Computed values

With hybrid DFT (HSE06), we obtain for PtRhRuV [Pmmm] a theoretical bandgap of 0.00 eV. Calculations on MgCu2SiTe4 [I-42m] with SCAN+rVV10 yield a theoretical bandgap of 1.01 eV. With DFT-PBEsol, we obtain for AlYF6 [Fm-3m] (remark: without LO-TO splitting) an ω_max(Γ) of 649 cm-1. Calculations on Sc3PdAl3Si2 [P-62m] with MACE-MPA-0 (machine-learned potential) yield a frequency of the lowest Γ-point optical mode (negative values denote imaginary frequencies) of 118.9 cm-1. Calculations on GaAl5InP4Sb3 [Cm] with PET-OMat-S+D3(BJ) (machine-learned potential) yield an atomic volume of 24.2 Å^3/atom. With DFT-PBEsol, we obtain for BaAuGe [P-6m2] (remark: doubtful: two programs disagree under PBEsol) an intrinsic resistivity at 300 K of 97.2 micro-ohm cm. With DD-r2SCANH, we obtain for BiSbO4 [I41/a] a theoretical minimum direct band gap of 4.434 eV. Calculations on Mn2N [P63/mmc] (at 2 GPa) with hybrid DFT (HSE06) yield a density of states within about 0.2 eV of the Fermi energy of 0.476 states/eV per atom. Calculations on TiCrSi4C6 [Pmm2] with DFT (LDA) yield a density of states within about 0.4 eV of the Fermi energy of 0.285 states/eV per atom and a maximum local spin moment of 0.000 Bohr magnetons. Calculations on Heusler Ni2MgSb with DFT-PBEsol yield a density of states within about 0.2 eV of the Fermi energy of 0.416 states/eV per atom and an average Fermi velocity of 6.329 10⁵ m/s. Calculations on AlB2-type TiB2 (-1.5% axial strain in the [11-20] direction) with DFT (r2SCAN) yield an atomic volume of 8.4 Å^3/atom. When unstrained TiB2 (P6/mmm) is measured, the volume is 8.59 Å³/atom (diffraction). With r2SCAN+D3(BJ), we obtain for 2H-VTe2 an atomic volume of 25.9 Å^3/atom. When VTe2 (C2/m) is measured, the volume is 24.47 Å³/atom (diffraction). Calculations on Zr5TaSi4 [P4/m] with DFT-PBEsol yield a bulk modulus K of 154 GPa. Calculations on ordered HfS0.6SeTe0.4 [P3m1] (+4.5% biaxial strain in (0001), no Poisson relaxation) with SOGGA yield a density of states within about 0.4 eV of the Fermi energy of 0.224 states/eV per atom. Calculations on CaCuSn [P4/nmm] with hybrid DFT (HSE06) yield a frequency of the lowest Γ-point optical mode (negative values denote imaginary frequencies) of 53.74 cm-1. Calculations on GaSb2BP4 [Pm] with DFT (r2SCAN) yield a mean bond length between the Sb site and its 4 nearest neighbours of 2.815 Å. With r2SCAN+rVV10, we obtain for SnSb3 [R-3m] (remark: doubtful: it includes the strain energy of another functional's geometry) a formation enthalpy of 0.00 eV/atom. Calculations on Bi2RbTlS4 [C2] with DFT (r2SCAN) (remark: without LO-TO splitting) yield an ω_max(Γ) of 290 cm-1. With DSH, we obtain for TeCl3 [Cm] (at 2 GPa) a theoretical minimum direct band gap of 4.571 eV. Calculations on CaTlN [P4/nmm] with optB88-vdW yield an atomic volume of 19.9 Å^3/atom. With HISS+SOC, we obtain for AlIn3N3P [P3m1] an atomic volume of 15.9 Å^3/atom. With r2SCAN+SOC, we obtain for SnIn2AgAu2 [P-4m2] (-2.25% isotropic strain within the (001) plane) (remark: doubtful) an energy relative to the unstrained structure of 2.919 meV atom⁻¹. Calculations on ordered KMgSb0.5P0.5 [P21/m] (2:2 superlattice) with DFT-PBEsol yield a bulk modulus K of 26 GPa. With DFT-PBEsol, we obtain for MgScAlO4 [Imma] a highest zone-center phonon frequency of the computed cell of 676.9 cm-1 and a mixing energy relative to MgAl2O4 and MgSc2O4 in the Fd-3m structure of 48.54 meV atom⁻¹.